Calculated properties

r2SCAN meta-GGA run on GaAu4Ag3 in No. 71 finished: volume = 17.3 Å³/atom
r2SCAN+rVV10 run on AuLaSrSe3 in No. 11 finished: volume = 27.6 Å³/atom
r2SCAN meta-GGA run on Co4Ni5 in I4/mmm finished: volume = 10.6 Å³/atom
r2SCAN+rVV10 run on RbCeTiSe4 in P21/m finished: volume = 30.6 Å³/atom
r2SCAN+U run on BaFeSe2O8 in No. 2 finished: volume = 14.0 Å³/atom
r2SCAN meta-GGA run on HfGa3 in Pm-3m finished: volume = 16.8 Å³/atom; vs measured: HfGa3 (I4/mmm): volume = 17.01 Å³/atom (diffraction)
r2SCAN meta-GGA run on Np3ThS4 in No. 65 finished: volume = 22.7 Å³/atom
r2SCAN meta-GGA run on CdRbCsF4 in No. 107 finished: volume = 20.2 Å³/atom
r2SCAN+rVV10 run on Rb3NaAu2Sb2 in Pm finished: volume = 33.8 Å³/atom
r2SCAN meta-GGA run on Pd8V2Ge in No. 71 finished: volume = 15.1 Å³/atom
r2SCAN meta-GGA run on MgIrGe2 in Cmcm finished: volume = 16.6 Å³/atom
r2SCAN meta-GGA run on Cu2Pt3Pd4 in No. 12 finished: volume = 14.4 Å³/atom
r2SCAN+U run on Mn2La2SrO7 in No. 107 finished: volume = 12.9 Å³/atom
r2SCAN+rVV10 run on Ca2As in No. 225 finished: volume = 27.9 Å³/atom
r2SCAN meta-GGA run on Au4AgPt in No. 65 finished: volume = 17.1 Å³/atom
r2SCAN meta-GGA run on Zn3Ni2Sr in No. 63 finished: volume = 16.9 Å³/atom